Calculated properties

With MACE-MPA-0 (machine-learned potential), we obtain for LiSrZnF6 (P312) a lowest optical phonon frequency at Γ (imaginary shown as negative) of 85.35 cm-1. Calculations on zirconium dioxide (C2/m) (in the SnO2 lattice) with HSE yield a calculated lowest direct band-gap energy E_dir of 6.107 eV. As measured, unstrained ZrO2 (monoclinic, P21/c) has a smallest direct gap of 5.3 eV (electron energy loss spectroscopy). Calculations on In2BNP2 (Cm) with HSE yield a heat of formation of -0.10 eV/atom. With r²SCAN, we obtain for Ti2W (I4/mmm) (+1.5% (001) biaxial strain) (remark: doubtful) a maximum first-shell bond length around titanium of 3.271 Å.